{"compound": "Co", "space_group": "Fm-3m", "expt.": "density 8.8 g/cm³ (fcc, 298 K), a = 3.552 Å (β, fcc, 298 K)", "method": "DFT-PBEsol", "density ρ [g/cm^3]": 9.400, "average distance from each atom to its closest neighbor [Å]": 2.451, "a [Å]": 3.466, "average distance from the Co site to its 12 nearest neighbors [Å]": 2.451}
{"compound": "Li2MnMo3O8", "space_group": "No. 186", "method": "DFT-PBE", "density ρ [g/cm^3]": 5.287, "average distance from each atom to its closest neighbor [Å]": 1.947, "a [Å]": 5.811, "lattice constant c [Å]": 10.41, "average distance from the Mo site to its 6 nearest neighbors [Å]": 2.051}
{"compound": "WO3 (tungsten(VI) oxide)", "space_group": "No. 221", "expt.": "a = 3.772 Å (powder); WO3 (P21/c): density 7.16 g/cm³ (crystalline, approximate)", "method": "DFT-PBEsol", "density ρ [g/cm^3]": 7.009, "average distance from each atom to its closest neighbor [Å]": 1.901, "a [Å]": 3.801, "min. NN distance for W [Å]": 1.901}
{"compound": "CSi5N8", "space_group": "No. 166", "method": "DFT-PBE", "density ρ [g/cm^3]": 3.834, "average distance from each atom to its closest neighbor [Å]": 1.800, "a [Å]": 5.467, "lattice constant c [Å]": 13.28, "average distance from the C site to its 6 nearest neighbors [Å]": 1.829}
{"compound": "Ag2PbGeS4", "space_group": "No. 42", "method": "DFT-PBEsol", "density ρ [g/cm^3]": 5.571, "average distance from each atom to its closest neighbor [Å]": 2.376}
{"compound": "AgAsSSe", "space_group": "No. 11", "method": "DFT-PBEsol", "density ρ [g/cm^3]": 6.304, "average distance from each atom to its closest neighbor [Å]": 2.611, "a [Å]": 6.518, "lattice parameter b [Å]": 3.797, "lattice constant c [Å]": 6.618, "∠(a, c) of the conventional cell [°]": 109.1}
{"compound": "WNbCuAl5", "space_group": "No. 123", "method": "DFT-PBE", "density ρ [g/cm^3]": 6.438, "average distance from each atom to its closest neighbor [Å]": 2.689, "a [Å]": 3.803, "lattice constant c [Å]": 8.477, "average distance from the Nb site to its 12 nearest neighbors [Å]": 2.773}
{"compound": "ordered Ta0.5Nb0.5Mo3", "space_group": "No. 123", "method": "DFT-PBEsol", "density ρ [g/cm^3]": 10.88, "average distance from each atom to its closest neighbor [Å]": 2.630, "a [Å]": 3.719, "lattice constant c [Å]": 9.371, "average distance from the Mo site to its 12 nearest neighbors [Å]": 2.871}